Calculated properties

* alpha-MgH₂ (P4₂/mnm), at the r2SCAN geometry: HISS calculated min. direct gap 6.48 eV
* cubic Laves phase ScAl₂: PBEsol lattice parameter along the a axis 7.527 angstrom [measured: a = 7.579 Å (MgCu2 type)]
* orthorhombic HgCl₂ (Pnma): rVV10 lattice parameter along the a axis 12.670 angstrom, b-axis length 5.956 angstrom, c-axis length 4.299 angstrom [measured: a = 12.735, b = 5.963, c = 4.325 Å (diffraction, on the paper's own axes)]
* monoclinic ZrS₃ (P2₁/m): PBE E_f -1.2 eV/atom [measured: formation enthalpy = -619.8 kJ/mol (powder, assessed value from Chemical Thermodynamics of Zirconium)]
* tetragonal WSi₂ (I4/mmm): vdW-DF3-opt2 isotropic modulus of rigidity 191 GPa, E (polycrystalline average) 446 GPa, isotropic Poisson's ratio 0.164, elastic constant C11 425 GPa, elastic constant C12 118 GPa, elastic constant C13 93.6 GPa [measured: shear modulus = 204 GPa, Young's modulus = 438 GPa (tetragonal), Poisson's ratio = 0.14, C11 = 442.8 GPa, C12 = 121.7 GPa, C13 = 81 GPa]
* trirutile MgTa₂O₆: LDA lattice parameter along the a axis 4.683 angstrom, c-axis length 9.103 angstrom [measured: a = 4.713, c = 9.187 Å (trirutile)]
* CsCl-type TlBr (Pm-3m): r²SCAN E_f -1.0 eV/atom [measured: formation enthalpy = -173 kJ/mol (298 K)]
* orthorhombic Rb(H₂SeO₃)(HSeO₃) (P2₁2₁2₁): r2SCAN+D4 lattice parameter along the a axis 5.902 angstrom, b-axis length 6.183 angstrom, c-axis length 17.728 angstrom [measured: a = 5.919, b = 6.252, c = 17.951 Å (diffraction, on the paper's own axes)]
* Pr2Te4O11 (C2/c), on the r2SCAN structure: HISS (remark: 4f levels left out) calculated min. direct gap 5.42 eV
* orthorhombic LuNi (Pnma): optB86b-vdW mean atomic volume 18 A^3/atom
* chalcopyrite ZnSiP₂ (I-42d): MS2 calculated energy band gap 1.6 eV [measured: band gap = 2.17 eV (chalcopyrite)]
* clausthalite (PbSe): HSEsol calculated min. direct gap 0.55 eV [measured: smallest direct gap = 0.29 eV (rocksalt, 300 K)]